Formula  Symmetry  System  Functional  Result  experimental value
alpha-germanium telluride  R3m  (112̄0) surface plane, 8.5 Å thick film  PBE0@PBE  calculated band gap 1.69 eV  bulk GeTe (distorted rock salt, R3m): band gap = 0.6 eV
Cd3Zn2S4Se  Cm  -  HSE06@PBE  calculated largest Eg near the Fermi energy 1.464 eV; calculated energy of the lowest unoccupied state relative to the highest occupied state 1.464 eV  -
CoNiCu  -  (100)-oriented film, ~12 Å thick ({0001} of the parent hexagonal lattice), outermost Co replaced by Rh  r²SCAN  work function 5.37 eV  -
Ni₃Sn  P6₃/mmc  lead atom occupying a tin lattice site (Pb_Sn), 1 out of 6  PET-MAD-S 1.6 (machine-learned potential)  substitution energy 1.29 eV  -
In₄TeSe₂S  P3m1  antimony atom occupying a selenium lattice site (Sb_Se) (site 2 of 2), 1 out of 8  PET-OMat-S+D3(BJ) (machine-learned potential)  substitution energy 1.64 eV  -
SbScSe₂Te  R3m  arsenic atom occupying a tellurium lattice site (As_Te), 1 out of 7  PBE+D3(BJ)  cell parameter a 3.950 Å; c lattice constant 28.53 Å; average distance from the dopant site to its 3 nearest neighbors 2.634 Å; relative change in volume per atom -2.001 %  -
RuNiAl3  I4mm  (110) surface, 8.6 Å film  PBE  work function 4.58 eV  -
Cs₄BaBr₆  R3̄c  -  PBE  maximum phonon frequency at Γ (simulation cell) 121.2 1/cm  -